First-principles data

crystal  symmetry  system  method  remark  calculated band gap [eV]  lab value
Ti2TaV3C4  P-3m1  at 4 GPa  HSE06  -  0.00  -
hexagonal TaMoS₄  P-6m2, hexagonal  -1.5% uniaxial deformation along [0001], cell otherwise fixed  LDA  -  0.00  -
COTe  R3m  at 0.5 GPa  HISS  -  3.98  -
orthorhombic PtFeMnTi  Pmmm, orthorhombic  +2.4% strain applied along the [001] axis  LDA  -  0.00  -
monoclinic PbIBr₂  C2/m, monoclinic  -  HSE06+D3  -  1.62  -
PbSiGe2  Pmm2  -  LAK  -  0.00  -
Ruddlesden–Popper V₂Sr₃O₇  -  -  HSE06  doubtful: the run may have ended in a false, metastable or unconverged electronic or spin state  0.00  -
Pb3Si4C2Ge5  R3m  on the lattice of Sn3Si4C2Ge5  PBEsol  -  0.00  -
orthorhombic InAgAu₄  Cmmm, orthorhombic  -  HSE06  -  0.00  -
monoclinic Mg₆TeSe₅  C2/m, monoclinic  -  PBEsol  -  0.94  -
orthorhombic ZnHg₃Se₂Te₂  Pmm2, orthorhombic  -  HSE06  -  0.19  -
FrKLuAgCl6  F-43m  -  TM  -  3.61  -
orthorhombic PN₂F₅  Immm, orthorhombic  -  evGW@r²SCAN  -  14.29  -
rhombohedral Cd₂Hg₂MgTe₅  R3m, rhombohedral  -  HSE06  -  0.86  -
PuRu2  P63/mmc  -  PBEsol+SOC  -  0.00  PuRu2 (MgCu2 type, Fd-3m): band gap = 0 eV (metallic, no gap)
orthorhombic MgPbS₂  Pmmn, orthorhombic  fixed BaMgS₂ cell  HSE06  -  2.09  -
wurtzite mercury telluride  -  -  HSE06  -  0.00  HgTe (phase not stated): band gap = 0.0 eV (zero-gap material)
monoclinic AlLaSe₂  Cm, monoclinic  P = 3 GPa  HSE06  doubtful  0.78  -
beta-InSe  P63/mmc  -1% uniaxial strain along [0001]  optB86b-vdW  -  0.28  unstrained InSe (P63/mmc): band gap = 1.34 eV (single crystal, 17 K, optical absorption edge)
triclinic C₁₂H₄I₄O₂S₄  P-1, triclinic  under biaxial strain of +1% in the (100) plane, other dimensions fixed  rVV10  -  0.00  -
HfCu6Sb  P4/mmm  on the lattice of HfNi6Sb  N12  -  0.00  -
Zr3Ni4Ge2Si2  Immm  +2% biaxial strain in the (010) plane  r²SCAN-L  -  0.00  -
tetragonal CrRb₃O₄  I-42m, tetragonal  fixed K₃CrO₄ cell  PBEsol+DMFT  -  0.00  -
hexagonal Ru₃VTa₂  P6₃/mmc, hexagonal  fixed Ta₂VFe₃ cell  PBEsol  -  0.00  -
orthorhombic SnPb₄Te₅  Imm2, orthorhombic  fixed Cd₄SnTe₅ cell  PBEsol  doubtful: the gap is so narrow that the bands may be crossed or inverted  0.13  Pb0.8Sn0.2Te (alloy, Fm-3m): band gap = 0.21 eV (300 K, p-type, near-surface region, from extrapolation of capacitance curve, electrolyte capacitance-voltage)
pyrite-type lead dioxide  Pa-3, cubic  -  WC  -  0.00  PbO2 (β, P42/mnm): optical gap = 1.7 eV
Au4In2Sn  R-3m  -  vdW-DF-cx  -  0.00  -
alpha-PbO  P4/nmm  -  LDA  -  1.05  band gap = 1.9 eV (litharge (α, tetragonal))
rhombohedral AlCrF₆  R-3, rhombohedral  -  LDA+U  -  2.94  -
cubic xenon (Xe)  Im-3m, cubic  P = 1.5 GPa  GW (G0W0 from HSE06)  -  9.46  Xe (solid): band gap = 9.3 eV (solid, at zero pressure)
tetragonal CClN  I4mm, tetragonal  -  rVV10  -  5.10  -
hexagonal Ga₃Nb₄  P6/mmm, hexagonal  +1% strain applied along the [1-100] axis  PBEsol  -  0.00  -